Simulation summary

We ran GGA-PBEsol on ScGaO3 in #161 (keeping the InGaO3 lattice) (remark: without LO-TO splitting) and found that its highest zone-center phonon is 604 cm-1.

When Pt2CuAl in #123 is calculated with TPSS, the density of states within about 0.2 eV of the Fermi level is 0.183 states/eV per atom and the mean Fermi velocity is 6.193 10⁵ m/s.

When ordered Ga0.6Al0.4N in #119 (uniaxial strain ε = +1% along [100]) is calculated with PET-MAD-S 1.6 (machine-learned potential), the volume is 11 Å³/atom.

When Pt2Si3C3Sn2 in #156 (-2.4% isotropic strain within the (11-20) plane) is calculated with rVV10, the lattice constant a is 3.222 Å, the lattice constant c is 16.40 Å, the density is 8.240 g/cm³, the mean distance to the nearest neighbour is 2.072 Å, the shortest distance from Sn to its first shell of neighbours is 2.130 Å and the longest distance from Sn to its first shell of neighbours is 2.213 Å.

We ran GGA-PBE on tritin tetranitride (Sn3N4) in #220 and found that its lowest optical phonon at the zone centre (negative if imaginary) is 76.22 cm⁻¹.

When cinnabar mercury(II) telluride (+0.75% isotropic strain within the (0001) plane) is calculated with PET-MAD-S 1.6 (machine-learned potential), the volume is 34 Å³/atom. Measurements on unstrained HgTe (F-43m) find a volume of 33.85 Å³/atom (diffraction).

We ran r²SCAN+D3(BJ) on potassium metaniobate (KNbO3) in #99 (uniaxial strain ε = +2.4% along [100]) and found that its lowest optical phonon at the zone centre (negative if imaginary) is -261.5 cm⁻¹, its mean electronic relative permittivity is 5.275 and its long-wavelength refractive index (mean over directions) is 2.297. Experimentally, unstrained KNbO3 (Amm2) has an electronic permittivity of 4.5 (single crystal, at 1060 nm, square of refractive index at 1.06 um) and a refractive index of 2.33 (at 633 nm).

We ran PET-OMat-S (machine-learned potential) on Sn2CTe6 in #21 (under 1 GPa) and found that its volume is 43 Å³/atom.

When SbNi2AlO6 in #146 (+1% isotropic strain within the (0001) plane) is calculated with GGA-PBE, the calculated band gap is 0.9 eV.

When TaNbO5 in Pmn21 (+1.5% biaxial strain in the (010) plane) is calculated with GGA-PBEsol, the energy relative to the unstrained cell is 8.533 meV/atom and the mean in-plane stress, positive in tension is 6.815 GPa.

We ran HSE06@PBE on ZnSiS3 in #161 (+2% [0001] uniaxial strain, lateral dimensions fixed) (remark: doubtful: the step to a band edge, which was taken from another method's bands, may not hold here) and found that its calculated band gap is 0.9 eV.

We ran AM05 on a free-standing 2D crystal of MoSeTe (remark: without LO-TO splitting) and found that its highest zone-center phonon is 320 cm-1.

We ran GGA-PBEsol on a free-standing 2D crystal of Al5InTe3Se3 (+2% in-plane biaxial strain) (remark: doubtful) and found that its electron affinity is 3.8 eV.

We ran GLLB-SC on ordered Zr0.5Ti0.5O2 in #166 (under 1.5 GPa) and found that its calculated smallest direct gap is 3.737 eV. Experimentally, Zr0.5Ti0.5O2 (alloy, Pbcn) at ambient pressure has a band gap of 3.65 eV (diffuse reflectance at room temperature).

When Al3NP2 in #119 is calculated with SevenNet-l3i5 (machine-learned potential), the formation energy is -0.7 eV/atom.

We ran r²SCAN+D4 on NaMgAs in #129 and found that its volume is 23 Å³/atom. Measurements on it find a volume of 23.26 Å³/atom (diffraction).

We ran HSE06@PBE on PbSiCTe in #160 (under 2 GPa) and found that its calculated band gap is 0.5 eV.

When SnBi4Te7 in #164 is calculated with rev-vdW-DF2, the formation energy is -0.2 eV/atom. In the lab, it shows a formation enthalpy of -0.2209 eV/atom (298 K, EMF).

We ran PET-MAD-S 1.6 (machine-learned potential) on PtHg3Se3Te in P4/mmm and found that its bulk modulus is 65 GPa.

We ran GGA-PBE on W2CuAl5 in #123 and found that its density is 7.949 g/cm³, its mean distance to the nearest neighbour is 2.677 Å, its lattice constant a is 3.786 Å, its lattice constant c is 8.251 Å and its mean distance from the W site to its 12 nearest neighbours is 2.759 Å.

When MnPtAgGe in #216 is calculated with GGA-PBEsol, the formation energy is -0.1 eV/atom.

We ran SevenNet-0 (machine-learned potential) on Ba2TiNbO6 in #164 and found that its volume is 16 Å³/atom.

We ran vdW-DF-cx on ordered Si0.5Ge0.125Sn0.375 in #8 (uniaxial strain ε = +1% along [100]) and found that its density of states within about 0.2 eV of the Fermi level is 0.030 states/eV per atom.

When MnFePtNi5 in #123 is calculated with MACE-MPA-0 (machine-learned potential), the volume is 12 Å³/atom.